Calculated properties

SnMg2SrSi (#107) by r2SCAN -> lowest zone-center optical phonon frequency (negative if imaginary) 79.94 cm^-1
ordered InP0.25As0.5Sb0.25 (#115) by r2SCAN-L -> calculated VBM–CBM gap 0.00 eV
1T-TiS2, +2.25% shear strain between [11-20] and [1-100] by SCAN+rVV10 -> E(ε) − E(0) 2.164 meV atom⁻¹, tangential stress 1.571 GPa
InSbCl6 (P312) by r2SCAN+D3(BJ) -> direction-averaged hole mass m_h (harmonic mean) 1.880 m_0
Al3PAs2 (#156) by PBEsol -> transverse wave speed c_T in a polycrystalline solid 3.490 km s⁻¹, elastic-constant Debye temperature T_D 412.9 K
Si5C (#156) by MACE-MPA-0 (machine-learned potential) -> lowest zone-center optical phonon frequency (negative if imaginary) 96.84 cm^-1
ordered VNiGe0.5Si0.5 (#99) by WC (remark: doubtful: it includes the strain energy of another functional's geometry) -> formation energy from the elements -0.43 eV per atom
Pt5Ta (#12), +3% biaxial strain in the (001) plane, other dimensions held by EAM (force field) -> lowest zone-center optical phonon frequency (negative if imaginary) 45.87 cm^-1
FeVSb (#194), +3% uniaxial strain along [1-100] by r2SCAN (remark: doubtful: the cells may differ in a second way, such as a distortion that only some of them made, so their differences needn't come from the stated change) -> V/N 15.6 Å3/atom
PtHf2S6 (#164), -1% uniaxial strain along [11-20] by r2SCAN+D3(BJ) (remark: without LO-TO splitting) -> highest phonon wavenumber at q = 0 (without LO–TO splitting) 344 cm^-1
AlZnV4C2 (#187) by WC (remark: doubtful: it includes the strain energy of another functional's geometry) -> formation energy from the elements -0.51 eV per atom
LaCuO3 (R-3c), +2.4% uniaxial strain along [11-20] by r2SCAN (remark: doubtful: two programs disagree under PBEsol) -> unit-cell parameter c 13.18 Å, largest La–ligand distance in the first coordination shell 2.880 Å [experiment: unstrained LaCuO3 (R-3c): a = 5.499, c = 13.217 Å (diffraction)]